Simulation summary

LDA predicts that orthorhombic ordered Ge0.25Si0.75 in #26 (strained +6.75% in shear between [001] and [100]) has an energy relative to the unstrained cell of 14.07 meV/atom and a shear stress of 3.319 GPa.
rev-vdW-DF2 predicts that monoclinic Sn4S2SeTe in #6 (biaxially strained by +0.5% in the (100) plane) has a lattice constant a of 4.571 Å, a lattice constant b of 4.182 Å, a lattice constant c of 11.66 Å, a density of 5.556 g/cm³, a mean distance to the nearest neighbour of 2.714 Å and a shortest distance from S to its first shell of neighbours of 2.619 Å.
optB88-vdW predicts that ilmenite BiNaO3 has a mean electron effective mass of 0.33 electron masses.
GGA-PBE predicts that monoclinic magnesium tin zinc selenide Mg6SnZnSe8 in #12 has a volume of 21.6 Å³ per atom.
PBE+D3(BJ) gives trigonal AlIn2N2Sb in #156 (remark: doubtful) a density of states within about 0.2 eV of the Fermi level of 0.244 states/eV per atom.
LDA gives cubic ordered Cd0.75Hg0.25Te in #215 (at 2 GPa) a volume of 32.0 Å³ per atom.
PET-OMAD-S (machine-learned potential) predicts that hexagonal tantalum vanadium nitride TaVN2 in #174 ((0001) biaxial strain, ε_∥ = +2%, ε_⊥ = 0) has an energy relative to the unstrained cell of 18.19 meV/atom and a mean in-plane stress, positive in tension of 13.62 GPa.
GGA-PBEsol predicts that chalcopyrite CdGeAs2 (biaxially strained by +1.5% in the (001) plane) has a volume of 25.3 Å³ per atom.
GGA-PBE gives orthorhombic tantalum silicide TaSi2 in #63 a volume of 15.2 Å³ per atom. As measured, TaSi2 (P6422) has a volume of 14.47 Å³/atom (diffraction).
r²SCAN predicts that GaAlBAs3 in P3m1 has a transverse speed of sound in a polycrystal of 3.453 km/s and an elastic Debye temperature of 421.0 K.
GGA-PBEsol predicts that orthorhombic Nb-W-Mo compound NbW2Mo in #35 (biaxially strained by -3% in the (010) plane) has a volume of 15.5 Å³ per atom.
GGA-PBEsol predicts that cubic lutetium bismuth phosphide Lu4Bi3P in #221 (with the lattice vectors of Lu4Sb3P) (remark: doubtful) has a shear modulus (Hill average) of 49.14 GPa, a Young's modulus (Hill average) of 123.7 GPa, an elastic constant C11 of 215.7 GPa, an elastic constant C12 of 19.94 GPa, an elastic constant C44 of 29.78 GPa and a Poisson's ratio (Hill average) of 0.258.